DFT results

## (0 0 1)-oriented Ge₂Si surface [No. 15], 12.9 Å film, hydrogen-capped
HSE06@PBE results
electron affinity (EA): 3.33 eV

## (1 0 0)-oriented monoclinic gallium oxide surface, 18.2 Å film
PBE0@PBE results
electron affinity (EA): 4.33 eV
experiment: electron affinity = 4 eV (single crystal, (100) face, photoemission spectroscopy)

## (112̄0)-oriented NbSiC₂ surface [No. 160], 6.4 Å film
PBE results
electron affinity (EA): 4.02 eV

## MgCd2SeTe2 [Cm], (010) surface, 9.0 Å film
PBE results
electron affinity (EA): 3.84 eV